First-principles data

## zincblende silicon carbide, biaxial ε∥ = -3.6%, (001) plane
HSE06@PBE results
calculated band gap: 1.90 eV
observed: unstrained SiC (3C, F-43m): band gap 2.2 eV (298 K)

## Cu2Al3 (space group P-3m1)
r²SCAN results
volume: 14.5 Å³ per atom

## NbZr₂CN₂ (space group I4mm)
GGA-PBEsol results
density of states within about 0.2 eV of the Fermi level: 0.302 states/eV per atom
shear modulus (Hill average): 171.3 GPa
Young's modulus (Hill average): 425.2 GPa
elastic constant C11: 484.6 GPa
elastic constant C12: 237.1 GPa
elastic constant C13: 106.6 GPa

## 3R-silver indium oxide, biaxial ε∥ = +1.5%, (0001) plane
HSE06@PBE results
calculated band gap: 1.54 eV
observed: AgInO2 (R-3m): optical gap 2.1 eV (from a Tauc plot, at an unstated temperature, by diffuse reflectance, on a powder)